Calculated properties

1. β-gold monoselenide(010) surface, thickness t = 7.5 Å: r2SCAN density of states N(E) averaged over approximately E_F ± 0.2 eV 0.468 states/eV per atom
2. AlCo in P4/mmm: EAM (force field) G_VRH 106.6 GPa, aggregate Young's modulus Y (VRH) 260.8 GPa, ν_H 0.223, longitudinal wave speed c_L in a polycrystal 6.772 km s⁻¹, polycrystalline transverse sound velocity 4.043 km s⁻¹, θ_D^el 600.2 K [measured: AlCo (Pm-3m): Debye temperature = 630 K (calorimetric, adiabatic low-temperature calorimetry); AlCo (B2, Pm-3m): Young's modulus = 300 GPa (250 K)]
3. Al1 As4 Ga3 in P-4m2, No. 115, Sn atom occupying a Ga lattice site (site 2 of 2), biaxial ε_∥ = +1% on (001), 8.33% Sn: PBEsol (remark: doubtful) unit cell dimension c 11.32 Å
4. S1 Se1 Sn2(11-20) surface in R-3m, No. 166, thickness t = 6.2 Å: PET-OMAD-S (machine-learned potential) γ_surf 0.6 J m-2
5. Al1 Ga1 In2 Se6 in R3, No. 146: PBE unit cell dimension a 6.743 Å, unit cell dimension c 18.32 Å, mass density 5.525 g/cm^3, average nearest-neighbor distance 2.610 Å, mean interatomic distance between selenium and its 4 nearest neighbouring atoms 2.709 Å
6. As1 Mn2 P1(010) surface in Pmc2₁, No. 26, thickness t = 11.8 Å: PBEsol average nearest-neighbor distance 2.269 Å, vertical distance between the film's topmost and bottommost nuclei 10.63 Å, minimum interatomic distance 2.181 Å
7. Sb2 Se2 Sn1 Te2 in R3m, No. 160, freestanding sheet, thickness 1 layer: LDA cleavage energy E_cl 0.3 J m-2
8. perovskite YTiO₃ in Pnma, No. 62: PBE density of states N(E) averaged over approximately E_F ± 0.4 eV 0.382 states/eV per atom, degree of spin polarisation around E_F 78.00 %, highest spin moment of any atom 0.633 μ_B [measured: ordered moment = 0.753 μB (for Ti, 2 K, neutron powder diffraction)]
9. Ce1 La3 in Pm-3m, No. 221: r2SCAN+SOC density of states N(E) averaged over approximately E_F ± 0.4 eV 2.588 states/eV per atom, mixing energy relative to Ce and La in the Fm-3m structure 89.44 meV per atom
10. Cu6 Ni1(001) surface in C2/m, No. 12, thickness t = 7.6 Å: SevenNet-l3i5 (machine-learned potential) γ_surf 1.6 J m-2
11. C1 N3 Zr4(010) surface in C2/m, No. 12, thickness t = 8.0 Å: r2SCAN work function φ 3.7 eV
12. Fe3 Pt1, (111) thin film, around 11 Å in thickness: revPBE density of states N(E) averaged over approximately E_F ± 0.2 eV 1.136 states/eV per atom, degree of spin polarisation around E_F -69.86 %, highest spin moment of any atom 2.904 μ_B
13. Ag1 Ti3(111) surface in Pm-3m, No. 221, thickness t = 4.7 Å: LDA (remark: doubtful) density of states at the Fermi energy 1.899 states/eV per atom
14. C8 Nb5 W3 in I4/mmm, No. 139: PET-OMat-S (machine-learned potential) G_VRH 157.0 GPa, aggregate Young's modulus Y (VRH) 403.9 GPa, max. Γ phonon freq. (computed cell) 656.6 cm-1, ν_H 0.286, longitudinal wave speed c_L in a polycrystal 7.085 km s⁻¹, polycrystalline transverse sound velocity 3.878 km s⁻¹
15. cubic dimagnesium germanide: PET-OMat-S (machine-learned potential) longitudinal wave speed c_L in a polycrystal 5.730 km s⁻¹, polycrystalline transverse sound velocity 3.482 km s⁻¹, θ_D^el 409.0 K [measured: Debye temperature = 492 K (from elastic constants measured by sound velocities at 80-300 K)]
16. Mg1 O6 Si2 Zn1 in R3, No. 146: PBEsol unit cell dimension a 4.755 Å, unit cell dimension c 13.70 Å